Compound  Symmetry  Case  Functional  Remark  Result  observed
SrCuSb  P63/mmc  Sn substituting for Sb, 1 in 8  DFT-PBEsol  -  density of states N(E) averaged over approximately E_F ± 0.4 eV 0.184 states/eV per atom  -
Zr3PtS4Te4  Pm  As substituting for S (site 1 of 4), 1 in 8  r2SCAN+D3(BJ)  -  density of states N(E) averaged over approximately E_F ± 0.4 eV 0.245 states/eV per atom  -
CN₃Ti₄  Cmmm  neutral O in an interstitial position, 32 atoms per supercell  DFT-PBEsol  -  density of states N(E) averaged over approximately E_F ± 0.4 eV 0.331 states/eV per atom  -
ordered Sn₀.₃₁₂₅Ge₀.₆₈₇₅  Pmm2  neutral Sn vacancy defect (site 1 of 3), 32 atoms per supercell  DFT (r2SCAN)  -  density of states N(E) averaged over approximately E_F ± 0.4 eV 0.195 states/eV per atom  -
NbS₃TeW  P3m1  Fe at the Nb position, 1 out of 4  r2SCAN+rVV10  doubtful  density of states N(E) averaged over approximately E_F ± 0.4 eV 0.230 states/eV per atom  -
Pt₂Si  I4/mmm  -  r2SCAN+D3(BJ)-ATM  -  density of states N(E) averaged over approximately E_F ± 0.4 eV 0.260 states/eV per atom  -
IrSi₄Ti₃  Pm  Ge at the Si position (site 2 of 4), 25% Ge doping  DFT (r2SCAN)  doubtful: the average over energy may be far from the value at the Fermi level itself, and can even change the other way  density of states N(E) averaged over approximately E_F ± 0.4 eV 0.499 states/eV per atom  -
AgAl₄Co  R3̄m  Ga at the Co position, 1 out of 4  DFT (LDA)  -  density of states N(E) averaged over approximately E_F ± 0.4 eV 0.440 states/eV per atom  -
C₃NTi₄  Pm3̄m  S at the C position, 1 out of 12  DFT-PBEsol  -  density of states N(E) averaged over approximately E_F ± 0.4 eV 0.279 states/eV per atom  -
Ti2MoCN2  P-6m2  -  DFT-PBEsol  -  density of states N(E) averaged over approximately E_F ± 0.4 eV 0.567 states/eV per atom  -
L10 AuPd  -  -  rev-vdW-DF2  doubtful  density of states N(E) averaged over approximately E_F ± 0.4 eV 0.711 states/eV per atom  -
C₄Ta₃Ti  Pmmm  Nb at the Ta position (site 2 of 2), 1 out of 12  DFT (r2SCAN)  -  density of states N(E) averaged over approximately E_F ± 0.4 eV 0.293 states/eV per atom  -
HgN₂Si  R3m  -  DFT-PBE  doubtful: the average over energy may be far from the value at the Fermi level itself, and can even change the other way  density of states N(E) averaged over approximately E_F ± 0.4 eV 0.095 states/eV per atom  -
ordered IrSi₀.₂₅Ge₀.₇₅  R3  -  PW91  doubtful: the average over energy may be far from the value at the Fermi level itself, and can even change the other way  density of states N(E) averaged over approximately E_F ± 0.4 eV 0.200 states/eV per atom  -
Be  P6₃/mmc  neutral vacancy, 72 atoms per supercell  DFT-PBEsol  -  density of states N(E) averaged over approximately E_F ± 0.4 eV 0.092 states/eV per atom  -
AlBNSb  R3m  neutral B vacancy, 28-atom cell  r2SCAN+rVV10  -  density of states N(E) averaged over approximately E_F ± 0.4 eV 0.111 states/eV per atom  -
Ge₂Ni₃Pt₅Si₆  Pm  neutral Si vacancy defect (site 6 of 6), 32 atoms per supercell  DFT-PBE  -  density of states N(E) averaged over approximately E_F ± 0.4 eV 0.277 states/eV per atom  -
CSi₃Sn₂  P3m1  -  DFT (LDA)  -  density of states N(E) averaged over approximately E_F ± 0.4 eV 0.139 states/eV per atom  -
Al₅Ni₂  I4/mmm  -  DFT (r2SCAN)  -  density of states N(E) averaged over approximately E_F ± 0.4 eV 0.323 states/eV per atom  -
shandite-type Co₃S₂Sn₂  -  -  DFT-PBEsol  -  density of states N(E) averaged over approximately E_F ± 0.4 eV 0.557 states/eV per atom; electron spin polarization in an energy window around E_F 14.83 %; maximum spin magnetic moment on a single atom 0.318 Bohr magnetons  ordered moment 0.32 μB (rhombohedral shandite-type, kagome Co layers, single crystal, for Co, 2 K, bulk magnetization)
MoTaW₆  R3̄m  neutral Mo-on-W antisite defect (next to 3 Mo, 1 Ta and 4 W), 32 atoms per supercell  SCAN  -  density of states N(E) averaged over approximately E_F ± 0.4 eV 0.364 states/eV per atom  -
FeCoNi  Imm2  neutral Fe vacancy, 27-atom cell  DFT (LDA)  doubtful  density of states N(E) averaged over approximately E_F ± 0.4 eV 1.357 states/eV per atom; total spin magnetic moment of the cell 37.7 Bohr magnetons  -
face-centered cubic Pd  -  substitutional In, 1 out of 27  SCAN  doubtful  density of states N(E) averaged over approximately E_F ± 0.4 eV 1.321 states/eV per atom  -
C₂TaTi  R3̄m  P at the C position, 1 out of 14  AM05  -  density of states N(E) averaged over approximately E_F ± 0.4 eV 0.311 states/eV per atom  -
B11 AgTi  -  In at the Ag position, 12.5% In doping  DFT (r2SCAN)  -  density of states N(E) averaged over approximately E_F ± 0.4 eV 0.543 states/eV per atom  -
Pd2SiGe  Pmc21  Bi substituting for Ge, 25% Bi  DFT-PBEsol  -  density of states N(E) averaged over approximately E_F ± 0.4 eV 0.317 states/eV per atom  -
NbSSe  P6̄m2  neutral Nb vacancy defect (next to 6 S), 24 atoms per supercell  vdW-DF-cx  -  density of states N(E) averaged over approximately E_F ± 0.4 eV 0.627 states/eV per atom  -
GdSb₂Y  R3̄m  neutral Y vacancy defect, 28 atoms per supercell  DFT-PBE  -  density of states N(E) averaged over approximately E_F ± 0.4 eV 0.443 states/eV per atom; electron spin polarization in an energy window around E_F -14.42 %; total spin magnetic moment of the cell 48.28 Bohr magnetons; maximum spin magnetic moment on a single atom 6.956 Bohr magnetons  -
AlAsIn₂P₂  P3̄m1  neutral P-on-As antisite defect, 24 atoms per supercell  optB88-vdW  -  density of states N(E) averaged over approximately E_F ± 0.4 eV 0.398 states/eV per atom  -
MoN  P6₃/mmc  neutral C in an interstitial position, 32 atoms per supercell  DFT-PBEsol  -  density of states N(E) averaged over approximately E_F ± 0.4 eV 0.362 states/eV per atom  -
CaPd2Ge2  I4/mmm  -  WC  -  density of states N(E) averaged over approximately E_F ± 0.4 eV 0.516 states/eV per atom  -
Al₃Rh  Pm3̄m  neutral Al-on-Rh antisite defect, 32 atoms per supercell  WC  -  density of states N(E) averaged over approximately E_F ± 0.4 eV 0.326 states/eV per atom  -